| Formula | Space group | Theory | Bulk modulus B [GPa] | measured |
|---|---|---|---|---|
| Sc2GaTe | P63/mmc | r2SCAN meta-GGA | 66 | - |
| RaSc(BO<sub>3</sub>)F<sub>2</sub> | P-62c, hexagonal | r2SCAN meta-GGA | 64 | - |
| AgPt<sub>2</sub>Se<sub>3</sub> | P-3m1, trigonal | r2SCAN+rVV10 | 72 | - |
| YAlSe<sub>3</sub> | R3m, rhombohedral | r2SCAN+rVV10 | 37 | - |
| stannite Cu2CdGeSe4 | I-42m | r2SCAN meta-GGA | 64 | - |
| defect chalcopyrite zinc selenogallate | I-4, tetragonal | r2SCAN meta-GGA | 44 | ZnGa2Se4 (defect stannite, I-42m): bulk modulus 47 GPa (powder, 300 K, high-pressure X-ray diffraction) |
| YFe<sub>8</sub>Al<sub>4</sub> | I4/mmm, tetragonal | r2SCAN meta-GGA | 121 | - |
| half-Heusler zirconium nickel stannide | - | r2SCAN meta-GGA | 132 | - |
| Rb<sub>2</sub>V<sub>3</sub>O<sub>8</sub> | P4bm, tetragonal | r2SCAN meta-GGA | 42 | - |
| Nd<sub>4</sub>Ni<sub>3</sub>MnO<sub>12</sub> | P-1, triclinic | r2SCAN+U | 173 | - |
| BaAg<sub>2</sub>F<sub>4</sub> | I4<sub>1</sub>/a, tetragonal | r2SCAN meta-GGA | 41 | - |
| SbAs<sub>2</sub>S<sub>4</sub> | P1, triclinic | r2SCAN+rVV10 | 15 | - |
| vanadium hemicarbide | P-3m1, trigonal | r2SCAN+D4 | 240 | - |
| Ba7Ir6O19 | C2/m | r2SCAN meta-GGA | 113 | - |
| V<sub>5</sub>Ge | Cmmm, orthorhombic | r2SCAN meta-GGA | 195 | - |
| Sc<sub>2</sub>Rh<sub>5</sub>P<sub>2</sub> | P4/mmm, tetragonal | r2SCAN+rVV10 | 195 | - |
| BaBiSb | P2<sub>1</sub>/m, monoclinic | r2SCAN meta-GGA | 30 | - |
| Sm2Rh3Ge | R-3m | r2SCAN meta-GGA | 143 | - |
| ordered MgTe<sub>0.75</sub>Se<sub>0.25</sub> | P-43m, cubic | r2SCAN+rVV10 | 41 | - |
| Ti<sub>2</sub>ZnN | Cmcm, orthorhombic | r2SCAN meta-GGA | 165 | - |
| YAuGe | P6<sub>3</sub>mc, hexagonal | r2SCAN meta-GGA | 100 | - |
| Ca<sub>3</sub>MgAl<sub>8</sub> | R3m, rhombohedral | r2SCAN meta-GGA | 62 | - |
| Mg2Co5B4 | Pbam | r2SCAN meta-GGA | 209 | - |
| tetraarsenic triselenide | Pnma, orthorhombic | r2SCAN meta-GGA | 6 | - |
| copper(II) orthoarsenate | P-1, triclinic | r2SCAN+U | 75 | - |
| KCO2N5 | P21/c | r2SCAN meta-GGA | 15 | - |
| Mg<sub>4</sub>CoNi<sub>2</sub>C<sub>5</sub> | P-1, triclinic | r2SCAN+rVV10 | 101 | - |
| Ba<sub>2</sub>Co(SeO<sub>3</sub>)<sub>3</sub> | P-1, triclinic | r2SCAN+U | 40 | - |
| B2 RuAl | Pm-3m | r2SCAN meta-GGA | 222 | bulk modulus 208 GPa |
| La<sub>2</sub>Zr<sub>3</sub>Si<sub>4</sub> | P2<sub>1</sub>/c, monoclinic | r2SCAN meta-GGA | 102 | - |
| Ca<sub>6</sub>HfO<sub>8</sub> | Fm-3m, cubic | r2SCAN meta-GGA | 109 | - |
| Cu<sub>3</sub>Ag<sub>2</sub> | I4/mmm, tetragonal | r2SCAN meta-GGA | 130 | - |